DFT results

Au2CaSiSe2Te2 in C2 was studied in PBEsol+D3, where its theoretical E_gap equals 0.00 eV. In the lab, MgSO4 (Pnma) at ambient pressure shows a highest zone-centre phonon of 1256 cm⁻¹ (powder, Raman spectroscopy). α-MgSO4 (P = 2.5 GPa) was studied in r2SCAN (remark: without LO-TO splitting), where its highest-frequency Γ mode without LO–TO splitting equals 1255 cm⁻¹. Experiment gives unstrained BaSi2 (P-3m1) a volume of 25.20 Å³/atom (diffraction). trigonal BaSi2 in P-3m1 (uniaxial [11-20] strain of -1.6%) was studied in r2SCAN+SOC, where its cell volume per atom equals 25.4 Å^3/atom. Cu3VS3Se in R3m (uniaxial [11-20] strain of +0.75%) was studied in PBEsol, where its static relative permittivity equals 8.3. BaMgTl2Cl6 in R-3 was studied in HSE06, where its theoretical smallest direct gap equals 5.293 eV, its harmonic average of the effective mass of holes over crystal directions equals 2.027 m_e, its isotropic shear modulus μ (Hill approximation) equals 7.69 GPa, its Young's modulus (Voigt–Reuss–Hill average) equals 20.53 GPa, its single-crystal elastic constant C11 equals 35.17 GPa and its single-crystal elastic constant C12 equals 19.33 GPa. Within r2SCAN, Ca2BN2Cl in R-3m is found to have a frequency of the lowest Γ-point optical mode (negative values denote imaginary frequencies) of 79.76 cm⁻¹, an average lattice thermal conductivity at 300 K of 8.847 W/mK, a κph(300 K) perpendicular to the c axis of 10.32 W/mK, a κL,c(300 K) of 5.905 W/mK and an orientation-averaged phonon thermal conductivity at 300 K for isotopically pure material of 9.218 W/mK. Within r2SCAN+SOC, V3GaC2 in P63/mmc is found to have a formation energy from the elements of -0.64 eV per atom. ScWO4 in Cmmm was studied in HSE06, where its cell volume per atom equals 11.5 Å^3/atom. Within rVV10, CaAgSeCl in R-3m is found to have a cell volume per atom of 24.8 Å^3/atom. CsRbHfBr6 in I-4 was studied in TM (remark: doubtful), where its formation energy from the elements equals -1.90 eV per atom. ScCuMnGe2 in I-4m2 (constrained to the YCuMnGe2 lattice) was studied in PBEsol, where its average nearest-neighbour interatomic distance equals 2.559 angstrom and its ⟨dNN⟩ (Sc site, 16-fold coordination) equals 3.181 angstrom. Ti2Nb5 in R-3m was studied in HSE06, where its formation energy from the elements equals 0.04 eV per atom. LuScAu2O6 in P2/m was studied in r2SCAN, where its density equals 8.775 g/cm^3, its average nearest-neighbour interatomic distance equals 2.023 angstrom, its lattice constant a equals 6.458 angstrom, its cell parameter along the b axis equals 3.228 angstrom, its c equals 6.603 angstrom and its conventional unit-cell parameter β equals 102.6 °. WTi2Si6 in C222 was studied in PBEsol (remark: without LO-TO splitting), where its highest-frequency Γ mode without LO–TO splitting equals 420 cm⁻¹. Within r2SCAN, Al2BAs3 in I-4m2 (-1.5% (001) biaxial strain) is found to have a lattice constant a of 3.719 angstrom, a c of 16.76 angstrom, a density of 4.146 g/cm^3, an average nearest-neighbour interatomic distance of 2.290 angstrom, a shortest As nearest-neighbour distance of 2.185 angstrom and a maximum first-shell As–neighbour separation r_max of 2.411 angstrom. Co5Al2In in I4/mmm was studied in WC, where its magnetic moment per atom equals 0.59 Bohr magnetons per atom.